Crystal & Space group & Case & Method & Remark & Result & measured \\
\hline
TiZn$_{2}$O$_{4}$ & Fd-3m, #227 & - & PBEsol & - & mean atomic volume 11 Å^3/atom & TiZn2O4 (P4322): volume 10.81 Å³/atom (diffraction) \\
Ru$_{2}$LaGe$_{2}$N & Fmmm, #69 & - & BEEF-vdW & - & mean atomic volume 18 Å^3/atom & - \\
Pb$_{2}$RbCsSTe$_{2}$ & Cm, #8 & strained +1.8% in shear between [001] and [010] & LDA & - & calculated energy gap 0.9 eV & - \\
La$_{2}$SH$_{4}$ & R-3m, #166 & - & PBEsol & - & E$_{f}$ -1.1 eV/atom & - \\
rocksalt SrSe & Fm-3m, #225 & ε$_{biax}$ = -3.6% in the (001) plane & PET-MAD-S 1.6 (machine-learned potential) & - & mean atomic volume 29 Å^3/atom & unstrained SrSe (Fm-3m): volume 30.23 Å³/atom (diffraction) \\
Ag2CaGeCl6 & R3 & - & MACE-MPA-0 (machine-learned potential) & - & bulk modulus K 35 GPa & - \\
IrW$_{2}$Ta$_{2}$ & I4/mmm, #139 & - & optB88-vdW & - & mean atomic volume 17 Å^3/atom & - \\
Sn$_{2}$LaSb & P4/mmm, #123 & - & r2SCAN & - & mean atomic volume 28 Å^3/atom & - \\
CrTi$_{2}$Mg & P4/mmm, #123 & constrained to the MgTi$_{2}$Mo lattice & N12 & doubtful: the result may have an error that comes from the set-up or the analysis; without LO-TO splitting & top zone-centre optical mode 348 cm^-1 & - \\
AlN & P42/mnm & -1% biaxial strain in the (110) plane & PET-MAD-S 1.6+D3(BJ) (machine-learned potential) & - & mean atomic volume 11 Å^3/atom & unstrained AlN (P63mc): volume 10.43 Å³/atom (diffraction) \\
NbRu3Si2 & P4/mmm & - & optB86b-vdW & - & DOS near E$_{F}$ (about ±0.4 eV) 0.573 states/eV per atom & - \\
Ni$_{3}$Eu & R-3m, #166 & - & HSE06 & - & calculated energy gap 0.0 eV & - \\
Al2SiTe & I-42d & +1.5% shear strain between [001] and [100] & PET-OMat-S (machine-learned potential) & without LO-TO splitting & top zone-centre optical mode 457 cm^-1 & - \\
CrB$_{3}$ & R-3m, #166 & - & PET-OMAD-S (machine-learned potential) & - & bulk modulus K 260 GPa & - \\
MgZnSn2As4 & Pc & - & PBEsol & - & bulk modulus K 55 GPa & - \\
NbTiHf$_{2}$N$_{4}$ & P3m1, #156 & - & r²SCAN+rVV10 & - & mean atomic volume 11 Å^3/atom & - \\